Simulation summary

With PBE, we obtain for antifluorite Na2S (Fm-3m, No. 225) (at 2 GPa) a m_e* of 0.29 m_0.

Calculations on calcite-type CdCO3 (on the lattice of CaCO3) with PBEsol yield an average nearest-neighbor distance of 1.509 Å and an average distance from the Cd site to its 6 nearest neighbors of 2.348 Å.

Calculations on ScGaN2 (P3m1, No. 156) (at 10 GPa) with PET-OMat-S (machine-learned potential) yield an average κ_L at 300 K of 41.28 W/(m K), a κ_L (⊥ c, 300 K) of 45.63 W/(m K), a lattice thermal conductivity in the c direction at 300 K of 32.58 W/(m K) and an orientation-averaged phonon thermal conductivity at 300 K for isotopically pure material of 42.45 W/(m K).

As measured, Ta (Im-3m) has a volume of 18.06 Å³/atom (diffraction). With EAM (force field), we obtain for bcc Ta a volume of 18.0 Å³/atom.

With PET-OMAD-S+D3(BJ) (machine-learned potential), we obtain for GaAlSb2 (P-4m2, No. 115) (at 4 GPa) a lowest optical phonon frequency at Γ (imaginary shown as negative) of 39.36 cm^-1, an average κ_L at 300 K of 18.54 W/(m K), a κ_L (⊥ c, 300 K) of 18.52 W/(m K), a lattice thermal conductivity in the c direction at 300 K of 18.58 W/(m K) and an orientation-averaged phonon thermal conductivity at 300 K for isotopically pure material of 18.84 W/(m K).

Calculations on TiSiC2 (P-4m2, No. 115) (-0.8% biaxial strain in the (110) plane) with PET-MAD-S 1.6 (machine-learned potential) yield a volume of 11.6 Å³/atom.

With HSE06@PBE, we obtain for BaMg2Sb2 (P-3m1, No. 164) (-1.6% biaxial strain in the (0001) plane) a calculated band gap of 1.38 eV.

With HSE06, we obtain for MgZnTe2 (P-4m2, No. 115) (-4.5% biaxial strain in the (001) plane) a calculated band gap of 2.53 eV.

With PBEsol, we obtain for B2 TiRu a dimensionless electron–phonon coupling λ_el-ph of 0.140 and an electronic mean free path at T = 300 K of 34.12 nm.

Calculations on In3GaSb4 (P-43m) with LDA yield a K_0 of 50 GPa.

With PBEsol, we obtain for TiWN (P4/nmm, No. 129) (remark: without LO-TO splitting) an ω_max(Γ) of 547 cm^-1.

With PBEsol, we obtain for BeZnS2 (P63mc) a lowest optical phonon frequency at Γ (imaginary shown as negative) of 69.35 cm^-1, an average high-frequency dielectric constant of 5.692, an average κ_L at 300 K of 28.04 W/(m K), a κ_L (⊥ c, 300 K) of 31.69 W/(m K), a lattice thermal conductivity in the c direction at 300 K of 20.75 W/(m K) and an orientation-averaged phonon thermal conductivity at 300 K for isotopically pure material of 30.08 W/(m K).